DFT results

Co4Ni3Cu (space group P2/m)
functional: SevenNet-l3i5 (machine-learned potential)
E_f: 0.01 eV per atom

SnBi2ZrO6 (space group R3)
functional: PBEsol
average electron effective mass: 0.68 m₀

BrI (space group Cmcm), -1% biaxial strain in the (001) plane
functional: HSE06+D3
average electron effective mass: 0.73 m₀

Li14P2N6O3 (space group P-3), +1.2% biaxial strain in the (0001) plane
functional: r2SCAN
a-axis length: 5.693 Å
lattice parameter c: 7.896 Å
theoretical density: 2.182 g/cm3
average nearest-neighbor distance: 1.861 Å
min. O–1NN distance: 1.749 Å
longest O–neighbour distance in the first coordination sphere: 2.015 Å
experimental value: unstrained Li14P2N6O3 (P-3): a = 5.688, c = 8.085 Å (powder X-ray diffraction)

V3WTi2C6 (space group P-3m1), on the lattice of Ta3WTi2C6
functional: r2SCAN
density of states within about 0.4 eV of the Fermi energy: 0.507 states/eV per atom

Co2Cu (space group I4/mcm)
functional: MS-PBEl
remark: doubtful: it includes the strain energy of another functional's geometry
E_f: 0.37 eV per atom

VHfTaO6 (space group P4_2nm)
functional: LAK
magnetic moment: 0.22 μB per atom

C11H17NO3 (space group P1)
functional: HSE06+D3
theoretical electronic band gap: 5.88 eV

TiSn3Se8, two-dimensional structure, +1.5% uniaxial strain in its plane, at right angles to a shortest lattice vector, other dimensions held
functional: r2SCAN
ionisation energy: 6.08 eV

Sn5SiC4 (space group R3m), at 4 GPa
functional: MS-PBEl
remark: doubtful: the k-mesh, or the interpolation on it, may be too coarse
density of states within about 0.2 eV of the Fermi energy: 0.357 states/eV per atom

InGaMgSe4 (space group R3m)
functional: SevenNet-l3i5 (machine-learned potential)
E_f: -0.67 eV per atom

CoB2O4 (space group C2/c), spins up-up-down-down
functional: HSE06
largest local spin magnetic moment μ_spin: 2.716 μB

InSc2Al4N7 (space group R3m), +2% biaxial strain in the (0001) plane
functional: HSE06
theoretical electronic band gap: 2.72 eV

Ni2AuAl (space group F-43m), on the lattice of Ni2AuSn
functional: LDA
magnetic moment: 0.00 μB per atom

Ta2NbAsO10 (space group Cm)
functional: PBEsol
volume per atom: 12.7 A^3/atom

Sr2CaMgCl8 (space group Immm)
functional: TASK
theoretical electronic band gap: 7.33 eV